First-principles data

## Gd<sub>2</sub>NH (space group R-3m), (0001)-oriented surface
r²SCAN results
surface energy: 0.7 J/m^2

## RhSiSe<sub>3</sub> (space group R-3)
r2SCAN+rVV10 results
calculated bandgap energy: 0.8 eV

## LiMg<sub>3</sub>Cu<sub>4</sub>Sb<sub>4</sub> (space group P-43m), (210)-oriented surface
r²SCAN results
surface energy: 1.0 J/m^2

## NbVC<sub>2</sub> (space group R-3m)
r²SCAN results
D<sub>calc</sub>: 6.88 g/cm³
ΔE vs. competing phases: 85 meV/atom
atomization energy per atom: 7.12 eV per atom
DOS at E<sub>F</sub>: 0.39 per eV per atom

## PtCuZn<sub>2</sub> (space group I4/mmm)
r²SCAN results
D<sub>calc</sub>: 12.07 g/cm³
ΔE vs. competing phases: 9 meV/atom
atomization energy per atom: 3.53 eV per atom
DOS at E<sub>F</sub>: 0.32 per eV per atom

## LiTiWSbO<sub>8</sub> (space group P-42<sub>1</sub>m)
r²SCAN results
shear modulus of elasticity: 78 GPa
elastic modulus (E): 196 GPa

## MoGa<sub>2</sub> (space group Cmcm), (131)-oriented surface
r²SCAN results
surface energy: 1.8 J/m^2

## GdAg<sub>7</sub>CdSn<sub>3</sub>Te<sub>4</sub>Se<sub>8</sub> (space group P1)
r²SCAN results
shear modulus of elasticity: 10 GPa
elastic modulus (E): 28 GPa

## ZnGa<sub>5</sub>TiN<sub>7</sub> (space group Cm), (010)-oriented surface
r²SCAN results
surface energy: 1.9 J/m^2

## Cd6Te5S (space group P3m1)
DD-r2SCANH with spin-orbit coupling results
minimum direct energy gap less the fundamental gap with the dielectric-dependent hybrid DD-r²SCANH: 0.00 eV

## Cd<sub>3</sub>Al<sub>7</sub>B<sub>12</sub> (space group P-6m2)
r²SCAN results
V/N: 11 Å^3/atom

## TaNb<sub>2</sub>Ge<sub>2</sub>C<sub>2</sub> (space group P6<sub>3</sub>/mmc)
r²SCAN results
formation energy from the elements: -0.5 eV per atom

## Na2LiGe3Se2S4 (space group P-1)
HSE results
total magnetic moment per atom: 0.0 μB per atom

## hafnium titanate (HfTiO<sub>4</sub>) (space group I4<sub>1</sub>md)
r²SCAN results
formation energy from the elements: -3.5 eV per atom
experimental value: HfTiO4 (orthorhombic alpha-PbO2 type, disordered, Pbcn): formation enthalpy = -2034 kJ/mol (powder, 298 K, oxide-melt solution calorimetry with tabulated oxide enthalpies)

## Mg<sub>29</sub>In<sub>2</sub>Te<sub>32</sub> (space group P-42m), (221)-oriented surface
r2SCAN+rVV10 results
remark: may be polar
surface energy: 0.6 J/m^2

## Mn3PtO4(OH)8 (space group P-1), (001) surface
r2SCAN+rVV10 results
remark: the crystal distorts in a learned potential
ionization energy (IE) calculated with a semilocal XC functional: 6.04 eV
CBM depth below vacuum (semi-local functional): 4.91 eV

## TaSbO5 (space group Cc)
HSE results
total magnetic moment per atom: 0.0 μB per atom

## antiperovskite Sr<sub>3</sub>SnO
the study of doping limits (r2SCAN+rVV10, against HSE06's band edges) results
E<sub>CBM</sub> − E<sub>pin</sub> for n-type doping: -0.63 eV
E<sub>F</sub> − E<sub>V</sub> at the p-type doping limit: -1.27 eV

## GaAl<sub>3</sub>Te<sub>6</sub> (space group P1), (110)-oriented surface
r2SCAN+rVV10 results
remark: may be polar
surface energy: 0.5 J/m^2

## Hg<sub>4</sub>SeS<sub>3</sub> (space group Pmn2<sub>1</sub>), hydrogen interstitial defect
r2SCAN+rVV10, against HSE06's band edges results
formation energy of H_i⁺ at the VBM: 0.28 eV

## CrO2 (space group Pbca)
r²SCAN results
bulk modulus B<sub>0</sub>: 219 GPa
experimental value: CrO2 (P42/mnm): bulk modulus = 235 GPa (powder, high-pressure X-ray diffraction)

## Pt<sub>4</sub>Sn<sub>3</sub>Sb (space group P6<sub>3</sub>/mmc), (10-10)-oriented surface, slab: large
BEEF-vdW, on RPBE's structures results
H adsorption energy (BEEF-vdW): -0.10 eV
BEEF-vdW-computed energy of adsorption for CO: -0.73 eV
hydrogen adsorption energy minus CO adsorption energy calculated with the BEEF-vdW functional: 0.63 eV

## ThRu2P2 (space group Pnma)
r²SCAN results
formation energy from the elements: -1.0 eV per atom

## Ba<sub>2</sub>NiIrO<sub>6</sub> (space group I4/mmm)
r2SCAN+U results
remark: the crystal is unstable
ΔE for O<sub>2</sub> release: 3.71 eV per molecule

## Cu<sub>4</sub>Mg<sub>4</sub>NiO<sub>9</sub> (space group C2/m)
HSE results
site magnetic moment (max.): 1.67 μB
saturation magnetisation μ_0M_s: 0.00 T
energy of the lowest non-ferromagnetic order relative to the ferromagnetic state: -71 meV per magnetic atom

## In<sub>7</sub>Ga<sub>16</sub>ReN<sub>24</sub> (space group Pm), (10-1)-oriented surface
r²SCAN results
surface energy: 1.5 J/m^2

## MgIn2SnAs4 (space group I-4)
r2SCAN+rVV10 results
formation energy from the elements: -0.4 eV per atom

## Ba<sub>3</sub>RuO<sub>6</sub> (space group P2<sub>1</sub>/c)
HSE results
calculated bandgap energy: 1.3 eV

## YMgBePN4 (space group I-4)
HSE results
calculated bandgap energy: 4.7 eV

## Zn<sub>7</sub>Sn(SH)<sub>8</sub>Cl<sub>8</sub> (space group P1)
r²SCAN results
energy gain upon hole self-trapping: 0.96 eV
energy of the self-trapped hole level above the valence band maximum: 2.22 eV

## nickel stannate (NiSnO<sub>3</sub>) (space group R-3)
HSE06 (on a learned potential's structures, which DFT didn't relax again where its forces were small, with any size correction from that potential's own relaxations, and in HSE06's lattice) results
remark: here with no correction for the supercell's size
HSE06 hybrid-functional diffusion barrier of oxygen vacancies along the easiest route: 1.05 eV

## Ta<sub>2</sub>InC (space group P6<sub>3</sub>/mmc), (0001)-oriented surface, slab: large
r²SCAN results
ΔE<sub>ads</sub>(CO) at the r²SCAN level: -0.04 eV